| compound | space group | system | theory | remark | result | experiment |
|---|---|---|---|---|---|---|
| tetragonal SrLaCuBO5 | P4bm, no. 100 | - | PBEsol | - | calculated band gap Eg 0.0 eV | - |
| trigonal YCuZnP2 | P3m1, no. 156 | strontium-for-yttrium substitution, 1/6 substitution | PBEsol | - | calculated energy gap between occupied and unoccupied states 0.000 eV | - |
| ordered Sn0.5Ge0.5O | - | 2D sheet | LDA | doubtful: it relaxed to a cell whose proportions differ from the given one's by over 8% | electron affinity (EA) 3.1 eV | - |
| Mg3ZnCd2Te6 | Cm | - | r2SCAN | - | volume 33 A^3/atom | - |
| orthorhombic Li4AlTaO6 | Amm2, no. 38 | (010)-oriented surface, 10.3 Å thick film | LDA | - | ionisation energy 5.4 eV | - |
| demicheleite-(I) (BiSI) | Pnma | Se substituting for I, 1 in 8 | r2SCAN+D3(BJ) | - | calculated largest eigenvalue gap in the neighborhood of the Fermi level 1.331 eV; calculated energy gap between occupied and unoccupied states 0.563 eV | undoped BiSI (Pnma): optical gap 1.64 eV (optical absorption) |
| PbBr2 | P63mc | - | r2SCAN | - | calculated band gap Eg 2.9 eV | PbBr2 (Pnma): band gap 4.1 eV (8 K, two-photon excitation spectroscopy) |
| monoclinic Ta2TiC3 | C2/m, no. 12 | - | PBEsol | - | near-Fermi-level density of states (DOS, window half-width ≈ 0.4 eV) 0.299 states/eV per atom | - |
| monoclinic InGaO3 | - | (001)-oriented surface, 17.7 Å thick film | r2SCANh | - | calculated direct band gap 1.911 eV | bulk InGaO3 (β-Ga2O3 type, C2/m): band gap 3.3 eV (approximate) |
| trigonal CuNiS2 | P3m1, no. 156 | manganese-for-nickel substitution (site 3 of 3), 1/9 substitution | PBEsol | - | ΔE_sub -0.2 eV | - |
| orthorhombic magnesium germanium nitride | Pna21, no. 33 | (010)-oriented surface, 16.6 Å thick film | PET-OMat-S (machine-learned potential) | - | E_surf 1.6 J/m2 | - |
| rhombohedral ordered ZnSe0.5Te0.5 | R3m, no. 160 | (11-20)-oriented surface, 8.4 Å thick film | LDA | - | electron affinity (EA) 3.7 eV | - |